According to DFT (r2SCAN), ordered Hf0.5Ti0.5N (Pmmn) has a cell length a of 3.115 angstrom, a b-axis lattice constant of 4.395 angstrom and a c-axis length of 6.206 angstrom. According to DFT (PBEsol), vanadium dioxide(R) has a cell length a of 4.538 angstrom and a c-axis length of 2.805 angstrom. Measurements on it find a = 4.54 Å (rutile, X-ray diffraction). At the DFT (PBEsol) level, fluorite calcium fluoride shows a cell length a of 5.427 angstrom, a density ρ of 3.245 g/cm3, a ⟨dNN⟩ of 2.350 angstrom and a mean bond length at the F site for 4-fold coordination of 2.350 angstrom. In experiments on it, a = 5.45 Å and the density is 3.18 g/cm³ (CaF2 type). According to DFT (PBE), LaLuTa2O8 (C2) has a cell length a of 7.103 angstrom, a b-axis lattice constant of 11.21 angstrom and a c-axis length of 5.124 angstrom. According to DFT (PBEsol), ordered In0.5Ga1.5O3 (Cm) (remark: doubtful) has a cell length a of 11.46 angstrom and a c-axis length of 6.749 angstrom. At the DFT (r2SCAN) level, Zr substituting for Ti in TiSi (Cmmm) (1 in 16) shows a cell length a of 3.655 angstrom, a b-axis lattice constant of 4.221 angstrom, a c-axis length of 3.805 angstrom, a mean dopant–neighbour distance over the 12 closest atoms of 2.837 angstrom and a relative change in volume per atom of 1.748 %. At the DFT (PBE) level, Sn at the Si position in Nb4FeSi (P4/mcc) (1 in 4) shows a cell length a of 6.216 angstrom, a c-axis length of 5.151 angstrom, a mean dopant–neighbour distance over the 10 closest atoms of 2.788 angstrom and a relative change in volume per atom of 2.867 %. According to DFT (PBE), β-tungsten diphosphide has a cell length a of 3.188 angstrom, a b-axis lattice constant of 11.22 angstrom, a c-axis length of 5.009 angstrom, a density ρ of 9.112 g/cm3, a ⟨dNN⟩ of 2.282 angstrom and a separation of the closest pair of atoms of 2.175 angstrom. In the lab, it shows a = 3.164, c = 4.98 Å (orthorhombic Cmc2_1, powder X-ray diffraction, on the paper's own axes) and a density of 9.17 g/cm³ (MoP2 type).